## La3GdPt4Bi4 in P-43m, Ga substituting for Pt, 1 in 8
GGA-PBE results
remark: doubtful
substitutional energy: 2.46 eV

## SrZn₂Ag in P4/mmm, #123, (110) facet, d_slab = 9.7 Å
r²SCAN results
DOS near EF (about ±0.2 eV): 0.540 states/eV per atom

## anatase-type ZrO2 in I41/amd, (110) surface, 7.1 Å film
revPBE results
remark: doubtful: it includes the strain energy of another functional's geometry
surface formation energy: 1.51 J m⁻²
measured: ZrO2 (phase not stated): mean surface energy = 0.6 J/m²

## WGeSi in Cmmm, #65, neutral vacancy on the germanium sublattice, 36-atom supercell
GGA-PBEsol results
avg. 1NN radial relaxation around the defect (+ outward, − inward): -0.063 angstrom
max. displacement of host atoms: 0.247 angstrom

## Ta₂WRu in P4/mmm, #123, molybdenum atom occupying a tantalum lattice site, substituted fraction x = 1/16
GGA-PBEsol results
DOS near EF (about ±0.4 eV): 0.568 states/eV per atom

## BiSbSeTe₂ in C2/m, #12, freestanding sheet, thickness of 2 layers
HSE06@PBE results
calculated direct band gap: 0.755 eV

## InAlZnO₄ in R3m, #160, (11-20) facet, d_slab = 6.6 Å
GGA-PBE results
average distance from each atom to its closest neighbor: 1.917 angstrom
geometric slab thickness excluding atomic radii: 5.249 angstrom
shortest interatomic distance: 1.778 angstrom

## NbMoN₂ in Pmm2, #25, carbon atom occupying a nitrogen lattice site (next to 2 Mo and 4 Nb), 6.25% C doping
GGA-PBEsol results
a-axis lattice constant: 2.829 angstrom
cell length b: 2.894 angstrom
cell length c: 5.013 angstrom
avg. dopant–NN distance (6 neighbors): 2.193 angstrom
per-atom volume change ΔV/V0: 0.214 %

## NbZrCN in P4/mmm, #123
GGA-PBE results
DOS near EF (about ±0.2 eV): 0.360 states/eV per atom
mean Fermi velocity ⟨vF⟩: 7.846 10⁵ m/s

## Sc2Ge2S5 in P-3m1, sheet, 1 layer
LDA results
IP: 6.09 eV

## TiMo₃C₂N₂ in P-3m1, #164
LAK results
remark: doubtful: it includes the strain energy of another functional's geometry
E_f: -0.43 eV per atom

## GaAl₂N₃ in Cmc2₁, #36, neutral aluminum on the gallium site, 24-atom supercell, elemental reference states
GGA-PBE results
formation energy: -1.91 eV

## D022 zirconium trialuminide, cadmium atom occupying an aluminum lattice site (site 2 of 2), substituted fraction x = 1/27
GGA-PBEsol results
remark: doubtful: it includes the strain energy of another functional's geometry
substitutional energy: 0.78 eV

## HfWCN in P3m1, #156, (11-20) facet, d_slab = 8.9 Å
LDA results
remark: doubtful: it includes the strain energy of another functional's geometry
surface formation energy: 3.41 J m⁻²

## Hf₂TiSnO₈ in Immm, #71, neutral vacancy on the oxygen sublattice (next to 1 Hf, 1 Sn and 1 Ti), 24-atom supercell, elemental reference states
GGA-PBEsol results
formation energy: 3.93 eV

## MgZnO₂ in Cm, #8, (010) facet, d_slab = 8.3 Å
PET-MAD-S 1.6 (machine-learned potential) results
surface formation energy: 1.37 J m⁻²

## Mg₅S₃Te₂ in I-4m2, #119, (100) facet, d_slab = 8.6 Å
GGA-PBEsol results
calculated Eg: 2.28 eV

## FeSbO₄ (iron(III) antimonate) in Cmmm, #65, neutral vacancy on the antimony sublattice, 24-atom supercell
GGA-PBEsol results
remark: doubtful
total magnetic moment per cell: 0.002 μB
maximum atom-resolved spin moment: 2.527 μB

## MgZn2O3 in P63mc, Ni substituting for Zn (site 1 of 2), 1 in 12
GGA-PBEsol results
total magnetic moment per cell: 2.04 μB
maximum atom-resolved spin moment: 1.528 μB

## rhombohedral antimony in R-3m, #166, (0001) facet, d_slab = 14.7 Å
GGA-PBEsol results
DOS near EF (about ±0.2 eV): 0.139 states/eV per atom

## As2Se3 in C2/m
PBE+D3(BJ) results
hole eff. mass (directional harmonic avg.): 0.255 m_e

## Ga6AsP2Sb3 in P31m
LDA results
DOS near EF (about ±0.4 eV): 0.058 states/eV per atom
Ga₂AsSb–Ga₂PSb mixing energy (P3m1 endmembers as reference): -1.729 meV/atom

## face-centered cubic palladium, (111) facet, d_slab = 4.5 Å
GGA-PBEsol results
work function φ: 5.37 eV
measured: work function = 5.55 eV ((111) face)

## Na₄ZrCO₆ in C2, #5, (100) facet, d_slab = 4.7 Å
GGA-PBE results
E_vac − E_CBM: 1.71 eV